Within hybrid DFT (HSE06), Cs₂CoS₂F in P3̄m1 is found to have a lowest zone-center optical phonon frequency (negative if imaginary) of 48.07 cm^-1. AgIn₂ in Fm3̄m was studied in BEEF-vdW, where its electronic DOS in a window of about ±0.2 eV centered on the Fermi energy equals 0.407 states/eV per atom, its avg. Fermi velocity vF equals 11.70 10⁵ m/s, its Drude plasma energy ħω_p averaged over directions equals 7.437 eV and its direction-averaged ρλ equals 10.68 10⁻¹⁶ Ω m². Within HSEsol, GeRu2O6 in P-31m is found to have a net spin moment of 0.44 Bohr magnetons per atom. As measured, Cu (Fm-3m) has an electron–phonon coupling constant of 0.13 (tunnelling). Within DFT (PBEsol), Cu in Fm-3m is found to have an electron-phonon coupling parameter of 0.120 and an electronic mean free path at room temperature of 40.95 nm. BaRuGa₃ in I4mm was studied in DFT (r2SCAN), where its cell volume per atom equals 23.5 Å³ per atom. TiZr₂Ru in I4/mmm was studied in hybrid DFT (HSE06) (remark: doubtful: it includes the strain energy of another functional's geometry), where its formation enthalpy equals -0.37 eV atom⁻¹. SnSi₄O₉ in C2 was studied in evGW@r2SCAN, where its calculated band-gap energy equals 6.15 eV. ZnGeO₃ in R32 was studied in DFT (r2SCAN), where its cell volume per atom equals 9.8 Å³ per atom. Within r2SCAN+D3(BJ)-ATM, SrPdBi₂O₆ in R3 is found to have a calculated minimum vertical band gap of 1.372 eV. Within PET-OMat-S (machine-learned potential), Na₄H₂O₂BrCl in Pm (uniaxial strain ε = -2% along [010]) (remark: without LO-TO splitting) is found to have a highest Γ-point phonon frequency of 3679 cm^-1. ordered MgS₀.₂₅Se₀.₅Te₀.₂₅ in P4̄m2 was studied in PET-OMat-S (machine-learned potential), where its bulk elastic modulus equals 43 GPa. ordered Sn₀.₅Si₀.₅HfO₄ in Immm was studied in TM, where its reciprocal of the direction-averaged inverse hole effective mass equals 1.587 m_e. Within SevenNet-l3i5+D3(BJ) (machine-learned potential), KN₃ in P4/mmm is found to have an elastic tensor component C44 of 1.51 GPa and a VRH Poisson's ratio of 0.385. Within hybrid DFT (HSE06), Ga5P3Sb2 in R3m (+0.8% uniaxial strain along [11-20]) is found to have a cell volume per atom of 23.7 Å³ per atom. Sr₂CdPbS₄ in P2/m was studied in DFT (r2SCAN), where its formation enthalpy equals -1.55 eV atom⁻¹. MoAs₂ in C2/m (under biaxial strain of +0.8% in the (001) plane) was studied in PET-MAD-S 1.6 (machine-learned potential), where its lowest zone-center optical phonon frequency (negative if imaginary) equals 138.8 cm^-1. As measured, MnCr2S4 (Fd-3m) has an ordered moment of 4.7 μB (powder, for Mn, 4.2 K, neutron diffraction). Within DFT (PBEsol), MnCr₂S₄ in P1̄ is found to have a maximum spin magnetic moment on a single atom of 3.741 μ_B. ordered Sc₀.₆In₀.₄N in Immm was studied in DFT (LDA), where its reciprocal of the direction-averaged inverse hole effective mass equals 0.439 m_e. Within DFT (r2SCAN), Rh2AgIn in P4/mmm is found to have a cell volume per atom of 16.0 Å³ per atom. In₃P₂As in P3̄m1 (uniaxial strain ε = +1% along [0001]) was studied in DFT (r2SCAN), where its ⟨ε⊥⟩ equals -0.304 %. CoCu8 in I4/mmm was studied in DFT (r2SCAN), where its formation enthalpy equals 0.05 eV atom⁻¹. ZrAuSn₂ in P4/mmm was studied in PET-MAD-S 1.6 (machine-learned potential), where its GH equals 37.29 GPa, its modulus of elasticity (Hill average) equals 98.69 GPa, its elastic tensor component C11 equals 124.0 GPa, its elastic tensor component C12 equals 96.19 GPa, its elastic tensor component C13 equals 61.73 GPa and its elastic tensor component C33 equals 151.0 GPa. Within Stillinger-Weber (force field), ordered Cd₀.₈Hg₀.₂S₀.₈Te₀.₂ in Imm2 (under biaxial strain of +1% in the (001) plane) is found to have a strain energy Es of 1.494 meV per atom and an average in-plane stress (tensile positive) of 0.888 GPa. KCs₂F₃ in I4/mmm was studied in MS1, where its formation enthalpy equals -2.37 eV atom⁻¹. SnCuP in P6̄2m was studied in DFT (r2SCAN), where its formation enthalpy equals 0.24 eV atom⁻¹. GdVO₄ in I4₁/a was studied in HSEsol, where its calculated band-gap energy equals 4.53 eV. Cd₅ZnSSe₅ in R3 was studied in DFT (r2SCAN) (remark: without LO-TO splitting), where its highest Γ-point phonon frequency equals 269 cm^-1. Within hybrid DFT (HSE06), Hg₃Zn₃S₄Te₂ in Cm is found to have a calculated band-gap energy of 0.92 eV. Within DFT (r2SCAN), ordered Cd₀.₇₅Zn₀.₂₅Se in P4̄m2 is found to have a reciprocal of the direction-averaged inverse hole effective mass of 0.247 m_e. BaLaZr₂O₅ in P4/mmm was studied in DFT (PBEsol), where its formation enthalpy equals -3.08 eV atom⁻¹. Within DFT (r2SCAN), FeB-type TiSi in Pnma (+0.8% biaxial strain in the (100) plane) is found to have a maximum first-shell bond length around silicon of 2.751 Å and an out-of-plane strain ε⊥ for the (100) orientation of -0.650 %. Within DFT (r2SCAN), AgCu₈ in I4/mmm (under biaxial strain of +0.8% in the (001) plane) is found to have a lowest zone-center optical phonon frequency (negative if imaginary) of 63.07 cm^-1.